Computed values

[GGA-PBEsol] monoclinic Zn₃SbI₃ (Pm): me* = 0.16 mₑ
[GGA-PBEsol] hexagonal AlTa₂ZrC₂ (P6₃mc): intrinsic resistivity at 300 K = 25.3 μΩ cm
[r²SCAN+D3(BJ)] Mg2Al2S3Te2 (P-3m1): me* = 0.34 mₑ
[HSE] cubic AlIrHfMg (F4̄3m): computed direct gap Eg,dir = 1.987 eV, median ħω of optical transitions = 4.318 eV
[rVV10] monoclinic SnBr₂ (C2/m), at 4 gigapascals: lowest zone-centre optic mode frequency (negative when imaginary) = 36.98 1/cm
[r²SCAN] alpha-Ga₂O₃: incompressibility = 233 GPa [experimental value: bulk modulus 220 GPa (powder, synchrotron X-ray diffraction in a diamond-anvil cell)]
[PET-OMAD-S (machine-learned potential)] trigonal BiMgRbCl₆ (P312) (remark: without LO-TO splitting): highest phonon wavenumber at q = 0 (without LO–TO splitting) = 282 1/cm
[MVS] trigonal Zn₅CdS₅Se (P3m1): hole effective mass mh* harmonically averaged over directions = 0.553 mₑ
[PET-MAD-S 1.6 (machine-learned potential)] tetragonal Sn₂CuAg (P4/mmm): E_f = 0.21 eV/atom
[r²SCAN] orthorhombic BiZr₄Ti₄Sb₃ (Amm2): ρ = 7.337 g/cm3, avg. NN distance rNN = 2.820 Å, a-axis length = 5.809 Å, b = 5.809 Å, cell parameter along the c axis = 15.16 Å, avg. distance from Bi to its 9 NNs = 2.981 Å
[DFT-LDA] hexagonal HgLaMg₂P₃ (P6₃/mmc), -1.2% axial strain in the [112̄0] direction: atomic volume = 23.2 Å^3/atom
[DFT-LDA] hexagonal SnNbS₂Se₂ (P6̄m2): computed VBM–CBM gap = 0.00 eV